Calculated properties

We ran HSE06 on Ti$_2$Cr$_2$AgCuS$_8$ [Imm2] (uniaxial [100] strain of +3%, laterally clamped) and found that its highest spin magnetic moment among all atomic sites is 3.051 μB.

We ran GGA-PBE on a 2D sheet of CrOBr (-3% in-plane biaxial strain) and found that its highest spin magnetic moment among all atomic sites is 2.558 μB.

We ran LDA on CrInO$_3$ [R3c] and found that its highest spin magnetic moment among all atomic sites is 2.612 μB. Measurements on CrInO3 (Pnma) find an ordered moment of 2.5 μB (for Cr, 1.5 K, neutron powder diffraction).

When K2NiF4 [I4/mmm] is calculated with LAK, the highest spin magnetic moment among all atomic sites is 1.732 μB. In experiments on it, the ordered moment is 2 μB (K2NiF4 type, for Ni).

When Cu6NiO4 [P21212] is calculated with PBE+U, the highest spin magnetic moment among all atomic sites is 1.750 μB.

We ran PBE+U on wolframite-type MnReO4 [P2/c] and found that its highest spin magnetic moment among all atomic sites is 4.560 μB.

We ran r²SCAN on GaMnMg$_2$O$_5$ [Ima2] and found that its highest spin magnetic moment among all atomic sites is 3.650 μB.

We ran r²SCAN on Sn$_2$Cr$_3$O$_9$ [Cc] and found that its highest spin magnetic moment among all atomic sites is 2.880 μB.

We ran r²SCAN on a 2D sheet of TiF$_3$ (+2% in-plane biaxial strain) and found that its highest spin magnetic moment among all atomic sites is 0.912 μB, its energy difference ΔE with respect to the unstrained lattice is 3.413 meV per atom and its avg. in-plane σ$_{2D}$ (tension > 0) is 1.230 N/m.

We ran r²SCAN on SnCo$_4$Mn$_2$Sb [R-3m] and found that its highest spin magnetic moment among all atomic sites is 3.455 μB.

When SnFe$_2$PbO$_6$ [R3] (uniaxially strained by -1.6% along [0001]) is calculated with GGA-PBEsol, the highest spin magnetic moment among all atomic sites is 3.662 μB, the energy difference ΔE with respect to the unstrained lattice is 1.515 meV per atom and the σ (uniaxial, tension positive) is -2.296 GPa.

We ran MS2 on MnAs$_2$O$_6$ [P-31m] and found that its highest spin magnetic moment among all atomic sites is 4.590 μB.

When La3TiAl2O9 [P4/mmm] is calculated with GGA-PBE (remark: doubtful), the highest spin magnetic moment among all atomic sites is 0.347 μB.

When Sn$_2$Gd$_2$O$_7$ [Fd-3m] (-4.5% (001) biaxial strain, out-of-plane dimension fixed) is calculated with GGA-PBE, the highest spin magnetic moment among all atomic sites is 6.769 μB, the energy difference ΔE with respect to the unstrained lattice is 75.22 meV per atom and the mean biaxial stress (tension positive) is -21.43 GPa. When unstrained Sn2Gd2O7 (pyrochlore, Fd-3m) is measured, the ordered moment is 6 μB (for Gd, 0.1 K, powder neutron diffraction).

We ran GGA-PBEsol on TiFe$_2$PbO$_6$ [R3] (same cell size and shape as BaFe$_2$TiO$_6$) and found that its highest spin magnetic moment among all atomic sites is 3.683 μB.

When MnFe2Nb2O8 [C2/c] is calculated with PBE+U, the highest spin magnetic moment among all atomic sites is 4.610 μB.

When Ni2Cu3 [R-3m] (+2% uniaxial strain along [0001]) is calculated with GGA-PBEsol (remark: doubtful), the highest spin magnetic moment among all atomic sites is 0.126 μB.

When Fe$_3$InO$_6$ [R3] (+3% (0001) biaxial strain, out-of-plane dimension fixed) is calculated with GGA-PBEsol, the highest spin magnetic moment among all atomic sites is 3.811 μB and the mean biaxial stress (tension positive) is 12.21 GPa.

We ran GGA-PBE on Pd$_2$EuGe$_2$ [P4/nmm] (under 8 GPa pressure) and found that its highest spin magnetic moment among all atomic sites is 6.461 μB.

When GaInMnO$_4$ [R3m] (same cell size and shape as CuInGaO$_4$) is calculated with r²SCAN, the highest spin magnetic moment among all atomic sites is 3.933 μB.

We ran PBE+U on Ga$_2$Pd$_3$Gd [P6/mmm] and found that its highest spin magnetic moment among all atomic sites is 6.950 μB.

When MoCu$_2$Li$_2$S$_4$ [I-42m] is calculated with GGA-PBE (remark: doubtful), the highest spin magnetic moment among all atomic sites is 1.318 μB.

When Pd$_4$Eu$_3$Ge$_2$Si$_2$ [Immm] is calculated with PBE+U, the highest spin magnetic moment among all atomic sites is 6.720 μB.

When La3CrSnO8 [Cmcm] is calculated with PBE+U, the highest spin magnetic moment among all atomic sites is 1.060 μB.

We ran r²SCAN on cubic double perovskite ReCrSr$_2$O$_6$ and found that its highest spin magnetic moment among all atomic sites is 2.590 μB.

When MnCoSr$_2$O$_5$ [Ima2] is calculated with PBE+U, the highest spin magnetic moment among all atomic sites is 3.840 μB.

We ran r²SCAN on Cu$_3$AgNi$_2$F$_{12}$ [Cmmm] and found that its highest spin magnetic moment among all atomic sites is 1.740 μB.

We ran PBE+U on WGdO$_4$Br [P-1] and found that its highest spin magnetic moment among all atomic sites is 6.840 μB.

When Cs2NiO2 [I4/mmm] (-0.8% biaxial strain in the (001) plane) is calculated with GGA-PBEsol, the highest spin magnetic moment among all atomic sites is 1.180 μB, the energy difference ΔE with respect to the unstrained lattice is 0.546 meV per atom and the mean biaxial stress (tension positive) is -0.342 GPa.

We ran GGA-PBEsol on Al$_3$CoIr$_2$ [C2/m] and found that its highest spin magnetic moment among all atomic sites is 0.116 μB.

We ran GGA-PBE on Fe$_5$Mo$_2$W$_3$P$_6$ [Cm] and found that its highest spin magnetic moment among all atomic sites is 1.750 μB.

When Co$_7$SrO$_9$ [P4/mmm] is calculated with r²SCAN, the highest spin magnetic moment among all atomic sites is 2.380 μB.